{"formula": "LuYAl2O6", "sg": "Fm-3m", "xc": "MACE-MPA-0 (machine-learned potential)", "cell volume per atom [Å3/atom]": 10.0}
{"formula": "Zr2CN", "sg": "R-3m", "case": "+0.75% biaxial strain in the (0001) plane", "xc": "PET-OMAD-S (machine-learned potential)", "cell volume per atom [Å3/atom]": 12.4}
{"formula": "ScAlCO", "sg": "R-3m", "xc": "SevenNet-l3i5 (machine-learned potential)", "cell volume per atom [Å3/atom]": 11.8, "measured": "volume = 11.55 Å³/atom (293 K, diffraction)"}
{"formula": "hexagonal Co₂Mg₉Ca", "sg": "P6/mmm, No. 191", "xc": "DFT (PBEsol)", "cell volume per atom [Å3/atom]": 22.0}
{"formula": "triclinic Sn₂Ge₂SeS₂Te", "sg": "P1, No. 1", "xc": "MACE-MPA-0 (machine-learned potential)", "cell volume per atom [Å3/atom]": 27.0}
{"formula": "rhombohedral Ga₃ScCdMgO₈", "sg": "R3m, No. 160", "xc": "SevenNet-l3i5 (machine-learned potential)", "cell volume per atom [Å3/atom]": 11.8}
{"formula": "hexagonal Zn₁₀CdCa", "sg": "P6/mmm, No. 191", "case": "+1.2% [11-20] uniaxial strain", "xc": "r2SCAN meta-GGA", "cell volume per atom [Å3/atom]": 16.7}
{"formula": "AgY2Ge2", "sg": "P4/mbm", "case": "+2% biaxial strain in the (100) plane", "xc": "DFT (PBE)", "cell volume per atom [Å3/atom]": 22.4}
{"formula": "Ti2CS2", "sg": "I4/mmm", "xc": "rVV10", "cell volume per atom [Å3/atom]": 17.9}
{"formula": "silicon-II", "case": "+3% [110] uniaxial strain", "xc": "DFT (PBEsol)", "cell volume per atom [Å3/atom]": 15.2, "measured": "unstrained Si (Fd-3m): volume = 20.02 Å³/atom (298 K, diffraction)"}
{"formula": "Ta3NbAs3P", "sg": "C2", "xc": "DFT (PBE)", "cell volume per atom [Å3/atom]": 17.2}
{"formula": "trigonal CaH₁₂O₆Br₂", "sg": "P321, No. 150", "xc": "vdW-DF-cx", "cell volume per atom [Å3/atom]": 10.2, "measured": "volume = 11.04 Å³/atom (diffraction)"}
{"formula": "CoNi3Si4", "sg": "R3", "case": "+1% uniaxial strain along [0001]", "xc": "r2SCAN meta-GGA", "cell volume per atom [Å3/atom]": 10.9}
{"formula": "half-Heusler lanthanum platinum bismuthide", "xc": "LDA+U", "cell volume per atom [Å3/atom]": 26.4}
{"formula": "orthorhombic copper germanium telluride (Cu₂GeTe₃)", "sg": "Imm2, No. 44", "case": "+1% isotropic strain within the (100) plane", "xc": "PET-OMat-S (machine-learned potential)", "cell volume per atom [Å3/atom]": 27.8}
{"formula": "monoclinic PdPtTe₂S₂", "sg": "P2/m, No. 10", "xc": "DFT (PBEsol)", "cell volume per atom [Å3/atom]": 21.0}
{"formula": "tetragonal Pt₃CoFe₄", "sg": "I4/mmm, No. 139", "case": "+1.2% isotropic strain within the (001) plane", "xc": "DFT (PBE)", "cell volume per atom [Å3/atom]": 13.5}
{"formula": "monoclinic ordered GeSe₀.₇₅Te₀.₂₅", "sg": "Pm, No. 6", "case": "-3% isotropic strain within the (001) plane", "xc": "r2SCAN+rVV10", "cell volume per atom [Å3/atom]": 23.7}
{"formula": "tetragonal InMg₆LiO₈", "sg": "P4/mmm, No. 123", "case": "+0.75% isotropic strain within the (110) plane", "xc": "DFT (PBE)", "cell volume per atom [Å3/atom]": 10.2}
{"formula": "GeTeSe4", "sg": "Cmmm", "xc": "PET-OMAD-S (machine-learned potential)", "remark": "doubtful: it relaxed to a cell whose proportions differ from the given one's by over 8%", "cell volume per atom [Å3/atom]": 26.1}
{"formula": "trigonal ordered Hg₀.₂₅Zn₀.₇₅S", "sg": "P3m1, No. 156", "xc": "PET-OMat-S+D3(BJ) (machine-learned potential)", "cell volume per atom [Å3/atom]": 20.9}
{"formula": "cubic Ni₂VSi", "sg": "Fm-3m, No. 225", "xc": "optB86b-vdW", "cell volume per atom [Å3/atom]": 11.4}
{"formula": "orthorhombic Ti₂SnPb₃O₉", "sg": "Pmm2, No. 25", "case": "+1.2% isotropic strain within the (010) plane", "xc": "PET-OMat-S (machine-learned potential)", "cell volume per atom [Å3/atom]": 14.8}
{"formula": "monoclinic Zn₂CdMg₃O₆", "sg": "Cm, No. 8", "case": "+3% [010] uniaxial strain", "xc": "MACE-MPA-0 (machine-learned potential)", "cell volume per atom [Å3/atom]": 13.1}